{"compound": "ordered TaMo₀.₅W₀.₅SiC₃", "space_group": "Cm, #8", "system": "+1.2% isotropic strain within the (001) plane", "method": "r2SCAN", "cell parameter a [angstrom]": 17.99, "length of lattice vector b [angstrom]": 3.223, "unit-cell edge length c [angstrom]": 5.485, "density [g/cm3]": 8.495, "avg. NN distance r_NN [angstrom]": 1.986, "shortest Mo nearest-neighbour distance [angstrom]": 2.042}
{"compound": "palladium gallium fluoride PdGa₂F₈", "space_group": "C2/m, #12", "system": "under 1 GPa", "method": "r2SCAN+rVV10", "cell parameter a [angstrom]": 11.15, "length of lattice vector b [angstrom]": 5.138, "unit-cell edge length c [angstrom]": 4.700, "density [g/cm3]": 5.324, "avg. NN distance r_NN [angstrom]": 1.872, "shortest Ga nearest-neighbour distance [angstrom]": 1.774}
{"compound": "ordered InSb₀.₅As₀.₅", "space_group": "P6̄m2, #187", "system": "under 2 GPa", "method": "r2SCAN", "cell parameter a [angstrom]": 4.053, "unit-cell edge length c [angstrom]": 21.19, "density [g/cm3]": 7.046, "avg. NN distance r_NN [angstrom]": 2.892, "shortest As nearest-neighbour distance [angstrom]": 2.809, "longest center-to-vertex distance in the As coordination polyhedron [angstrom]": 2.900}
{"compound": "barium niobium oxide Ba₄Nb₂O₉", "space_group": "P6₃/m, #176", "method": "HSE06", "cell parameter a [angstrom]": 6.075, "unit-cell edge length c [angstrom]": 16.50, "density [g/cm3]": 5.534, "avg. NN distance r_NN [angstrom]": 2.143}
{"compound": "CaRuCuSi2", "space_group": "I-4m2", "system": "-1% biaxial strain in the (001) plane", "method": "r2SCAN", "cell parameter a [angstrom]": 3.977, "unit-cell edge length c [angstrom]": 10.21, "density [g/cm3]": 5.363, "avg. NN distance r_NN [angstrom]": 2.516, "shortest Ru nearest-neighbour distance [angstrom]": 2.375, "longest center-to-vertex distance in the Ru coordination polyhedron [angstrom]": 2.375}
{"compound": "Ti3TaTl2C2", "space_group": "P3m1", "system": "at 4.5 GPa", "method": "r2SCAN", "cell parameter a [angstrom]": 3.129, "unit-cell edge length c [angstrom]": 14.07, "density [g/cm3]": 10.54, "avg. NN distance r_NN [angstrom]": 2.338, "shortest C nearest-neighbour distance [angstrom]": 2.110, "longest center-to-vertex distance in the C coordination polyhedron [angstrom]": 2.182}
{"compound": "Ta-W-Co compound Ta₂WCo₉", "space_group": "R3m, #160", "method": "r2SCAN", "cell parameter a [angstrom]": 5.087, "unit-cell edge length c [angstrom]": 18.50, "density [g/cm3]": 12.93, "avg. NN distance r_NN [angstrom]": 2.459, "shortest Ta nearest-neighbour distance [angstrom]": 2.544, "longest center-to-vertex distance in the Ta coordination polyhedron [angstrom]": 2.594}
{"compound": "calcium magnesium molybdenum nitride CaMgMo₂N₆", "space_group": "P1, #1", "method": "r2SCAN", "cell parameter a [angstrom]": 3.569, "length of lattice vector b [angstrom]": 5.537, "unit-cell edge length c [angstrom]": 7.410, "density [g/cm3]": 4.040, "avg. NN distance r_NN [angstrom]": 1.821, "shortest Ca nearest-neighbour distance [angstrom]": 2.391}
{"compound": "CuAl2O4", "space_group": "Fd-3m", "system": "-0.5% uniaxial strain along [111]", "experiment": "unstrained CuAl2O4 (spinel, Fd-3m): a = 8.064 Å, density 4.55 g/cm³ (X-ray density)", "method": "PBEsol", "cell parameter a [angstrom]": 8.079, "density [g/cm3]": 4.572, "avg. NN distance r_NN [angstrom]": 1.916, "shortest O nearest-neighbour distance [angstrom]": 1.910, "longest center-to-vertex distance in the O coordination polyhedron [angstrom]": 1.948, "strain averaged over the two transverse directions [%]": 0.163}
{"compound": "B-Ta₂O₅", "system": "+1.5% isotropic strain within the (001) plane", "experiment": "Ta2O5 (C2/c): a = 12.785, b = 4.854, c = 5.528 Å (X-ray powder diffraction, on the paper's own axes); unstrained Ta2O5 (L (β), orthorhombic, P21212): density 8.31 g/cm³ (11-fold superstructure cell, X-ray density)", "method": "HSE06", "cell parameter a [angstrom]": 13.01, "length of lattice vector b [angstrom]": 4.947, "unit-cell edge length c [angstrom]": 5.478, "density [g/cm3]": 8.564, "avg. NN distance r_NN [angstrom]": 1.898, "shortest O nearest-neighbour distance [angstrom]": 1.839}
{"compound": "C₁₀H₈Cl₂CuI₂N₂", "space_group": "P1̄, #2", "system": "+1.5% uniaxial strain parallel to [100]", "experiment": "C10H8Cl2CuI2N2 (P-1): a = 4.01, b = 8.489, c = 10.14 Å (single crystal, 120 K, single-crystal X-ray diffraction, on the paper's own axes)", "method": "r2SCAN+D3(BJ)", "cell parameter a [angstrom]": 4.097, "length of lattice vector b [angstrom]": 8.342, "unit-cell edge length c [angstrom]": 10.04, "density [g/cm3]": 2.678, "avg. NN distance r_NN [angstrom]": 1.341, "shortest C nearest-neighbour distance [angstrom]": 1.081}
{"compound": "Mn-Cu-Al compound Mn₃CuAl₄", "space_group": "Pmmm, #47", "system": "-1.2% isotropic strain within the (001) plane", "method": "PBEsol", "cell parameter a [angstrom]": 2.815, "length of lattice vector b [angstrom]": 4.126, "unit-cell edge length c [angstrom]": 8.420, "density [g/cm3]": 5.710, "avg. NN distance r_NN [angstrom]": 2.497, "shortest Cu nearest-neighbour distance [angstrom]": 2.497}
{"compound": "ordered Al₀.₅Ga₀.₅N", "space_group": "P3m1, #156", "system": "under 3 GPa", "method": "r2SCAN", "cell parameter a [angstrom]": 3.131, "unit-cell edge length c [angstrom]": 5.071, "density [g/cm3]": 4.811, "avg. NN distance r_NN [angstrom]": 1.896, "mean Al-site bond distance (CN = 4) [angstrom]": 1.892}
{"compound": "Ga5Al3Se5S3", "space_group": "P3m1", "system": "at 1.5 GPa", "method": "r2SCAN+D3(BJ)", "cell parameter a [angstrom]": 3.653, "unit-cell edge length c [angstrom]": 31.07, "density [g/cm3]": 4.257, "avg. NN distance r_NN [angstrom]": 2.388, "shortest Al nearest-neighbour distance [angstrom]": 2.323, "longest center-to-vertex distance in the Al coordination polyhedron [angstrom]": 2.556}
{"compound": "ordered Sn₀.₅Ge₀.₅SSe", "system": "sheet", "method": "PBEsol", "cell parameter a [angstrom]": 3.612, "length of lattice vector b [angstrom]": 6.249, "avg. NN distance r_NN [angstrom]": 2.497, "height difference Δz between the highest and lowest atoms [angstrom]": 3.109}
{"compound": "ordered Mg₀.₅Zn₀.₅O", "space_group": "C2/m, #12", "system": "under 4 GPa", "method": "r2SCAN", "cell parameter a [angstrom]": 19.51, "length of lattice vector b [angstrom]": 2.976, "unit-cell edge length c [angstrom]": 5.150, "density [g/cm3]": 5.425, "avg. NN distance r_NN [angstrom]": 2.091, "shortest Zn nearest-neighbour distance [angstrom]": 2.108}